DFT results

With DD-r2SCANH with spin-orbit coupling, we obtain for rhombohedral CaLaO(BO3) (R3) an excess of the least direct gap over the band gap by DD-r2SCANH of 0.02 eV.
Calculations on tetragonal Zr2Au (I4/mmm) with DFT (r2SCAN) yield a volume of 21 Å³/atom. As measured, it has a volume of 20.52 Å³/atom (diffraction).
Calculations on cubic Li2AgAl (Fm-3m) with DFT (r2SCAN) yield an energy of formation of -0.1 eV/atom.
With hybrid DFT (HSE06), we obtain for rhombohedral CsYO2 (R-3m) a calculated least direct gap of 4.18 eV.